DFT results

| Formula | Space group | System | Theory | Remark | Result | experimental value |
|---|---|---|---|---|---|---|
| NbSSe | P3m1 | - | HSE03 | - | calculated E_g 0.00 eV | - |
| VGeSi | I4mm, No. 107 | - | PET-OMat-S (machine-learned potential) | - | ΔE_f -0.22 eV per atom | - |
| GeSiO4 | Imm2 | at 7.5 GPa | r2SCAN meta-GGA | - | lattice parameter a 5.370 Å; b-axis length 7.707 Å; unit-cell parameter c 9.021 Å; calculated density 2.931 g/cm3; average nearest-neighbor distance 1.620 Å; shortest O–X distance (X in the first shell) 1.579 Å | - |
| SnTe | Fm-3m, No. 225 | cell parameters taken from GeTe | DFT (PBE) | doubtful | density of states within about 0.2 eV of the Fermi energy 0.046 states/eV per atom | - |
| ordered MgGe0.5Si0.5O3 | Cc, No. 9 | - | SevenNet-0 (machine-learned potential) | - | atomic volume 10.9 Å3/atom | - |
| ordered W0.5Mo0.5Se2 | P-6m2, No. 187 | - | GFN1-xTB (tight binding) | - | calculated E_g 1.10 eV | W0.5Mo0.5Se2 (monolayer, P63/mmc): optical gap 1.57 eV (monolayer, 300 K, photoluminescence) |
| SnSSe | - | freestanding sheet, in-plane ε_xx = ε_yy = -1.6% | DFT (PBE) | doubtful | E_vac − E_CBM 5.59 eV | - |
| TiNi4SiO8 | F-43m, No. 216 | - | mBJ | - | conduction-band effective mass 4.61 m0 | - |
| AuHO2 | - | freestanding sheet, uniaxial Δa/a_0 = +1.5% at fixed transverse dimensions, with a the shortest lattice vector | PBE0@PBE | doubtful | E_vac − E_CBM 4.37 eV | - |
| Zr2Ba2N3F3 | P4mm, No. 99 | ε_biax = -1% in the (001) plane | PET-OMAD-S (machine-learned potential) | - | atomic volume 16.3 Å3/atom | - |
| ordered Ga0.5Sc0.5BN2 | Cm, No. 8 | - | DFT (PBEsol) | - | reciprocal of the direction-averaged inverse hole effective mass 1.199 m0 | - |
| L12 In3Sc | - | (001) biaxial strain, ε_∥ = +2%, ε_⊥ = 0 | DFT (PBEsol) | - | density of states within about 0.2 eV of the Fermi energy 0.496 states/eV per atom; mean Fermi speed 6.089 10⁵ m/s; elastic strain energy 7.297 meV per atom; mean in-plane normal stress in the tension-positive convention 2.850 GPa | - |
| wurtzite Si0.5Ge0.5 | - | ε_biax = -2.4% in the (11-20) plane | LAK | - | atomic volume 21.1 Å3/atom | - |
| Li4ZrCO6 | C2 | at 16 GPa | PET-OMat-S (machine-learned potential) | - | atomic volume 9.2 Å3/atom | - |
| ScInN2 | R-3m | +3% biaxial strain in the (11-20) plane | PET-OMat-S (machine-learned potential) | - | lowest optical phonon frequency at Γ (imaginary shown as negative) 95.32 cm-1 | - |
| WSe3 | Pm-3m, No. 221 | - | SevenNet-l3i5 (machine-learned potential) | - | atomic volume 30.6 Å3/atom | - |